Computed values

| crystal | symmetry | system | theory | remark | CBM depth below vacuum [eV] | experiment |
|---|---|---|---|---|---|---|
| ordered Ge0.75Sn0.25 (11-20) | R3m | H-passivated thin film, t = 4.2 Å | DFT-PBE | - | 3.42 | - |
| ordered Ge0.875Si0.125 (110) | C2/m | H-passivated thin film, t = 13.0 Å | DFT (r2SCAN) | - | 3.72 | - |
| GaAlPSb | R3m | (11-20) surface, 4.1 Å film | DFT-PBE | - | 3.66 | - |
| ordered PtS0.5Se1.5 | Cm | sheet, 2-layer-thick film | r2SCAN+rVV10 | doubtful | 4.99 | - |
| gamma-GaSe | - | sheet, 3-layer-thick film | r2SCAN+D3(BJ) | - | 3.70 | GaSe (phase not stated): electron affinity = 3.35 eV |
| Al3BN4 | - | sheet | PBE+D3 | - | 2.35 | - |
| HfPt2S6 | - | sheet | DFT (r2SCAN) | - | 4.68 | - |
| CdHgSSe | R3m | (11-20) surface, 6.3 Å film | DFT (LDA) | - | 4.70 | - |
| ZrSSe | R3m | sheet, 3-layer-thick film | PBE+D3(BJ) | doubtful | 6.07 | - |
| CaMg2Sb2 (0001) | P-3m1 | film thickness 22.4 Å | PBE+D3(BJ) | - | 2.79 | - |
| BiInSe3 | - | neutral In-on-Bi antisite in a sheet, 35-atom cell | HSE06@PBE | doubtful | 4.45 | - |
| corundum-type Ga2O3 (0001) | - | film thickness 9.0 Å | revPBE | - | 3.75 | Ga2O3 (β): electron affinity = 4 eV (bulk) |
| MgP2SnS6 | - | sheet | hybrid DFT (HSE06) | - | 3.49 | - |
| zinc-blende ZnS | F-43m | (110) surface, 7.6 Å film | DFT (r2SCAN) | - | 3.31 | electron affinity = 3.8 eV ((110) face, photoemission ionisation energy minus band gap) |
| GaB2As3 (100) | Imm2 | film thickness 3.6 Å | DFT-PBE | - | 3.87 | - |
| rhombohedral WS2 | - | sheet, 1-layer slab | SCAN | - | 3.96 | - |
| SnPtSe4 | C2/m | sheet, 1-layer slab | PBE+D3(BJ) | - | 4.61 | - |
| InTe | R3m | sheet, 2-layer-thick film | revPBE+D3(BJ) | doubtful | 3.89 | - |
| Cs3Rb3Cl3IBr2 (100) | Cmm2 | film thickness 8.7 Å | DFT-PBEsol | - | 1.37 | - |
| ordered Mg0.5Zn0.5O (010) | Pmc2_1 | film thickness 16.8 Å | HSE06@PBE | - | 3.20 | - |
| t-BaSnF4 | - | sheet, 2-layer-thick film | HSE06@PBE | - | 1.91 | - |
| Ga3AsSb2 (100) | I-4m2 | film thickness 4.2 Å | hybrid DFT (HSE06) | - | 3.75 | - |
| ordered W0.5Mo0.5Te1.25Se0.75 | - | sheet | DFT-PBE | doubtful | 3.62 | - |
| LaCuOS (11-20) | P-6m2 | film thickness 4.0 Å | DFT-PBE | - | 1.75 | - |
| NaAlAsI (110) | Fmmm | film thickness 5.9 Å | DFT (LDA) | - | 3.91 | - |
| AlN (10-10) | - | film thickness 16.3 Å | HSE06@PBE | - | 2.59 | AlN (P63mc): electron affinity = 1.9 eV |
| cristobalite-type GeO2 (100) | P4_12_12 | film thickness 7.4 Å | DFT-PBE | - | 4.77 | - |
| wurtzite SiC (10-10) | - | H-passivated thin film, t = 5.4 Å | PBE+D3 | - | 1.48 | - |
| CrAsS4 | - | sheet | LAK | not the ground state | 5.41 | - |
| ScInN2 | P4/mmm | (110) surface, 11.3 Å film | DFT (LDA) | - | 3.92 | - |
| ordered Sn0.25Ge0.75S0.5Se0.5 | Pm | sheet, 2-layer-thick film | r2SCAN+rVV10 | doubtful | 3.76 | - |
| Bi2SSe2 | R-3m | sheet, 2-layer-thick film | PBE+D3(BJ) | - | 5.06 | - |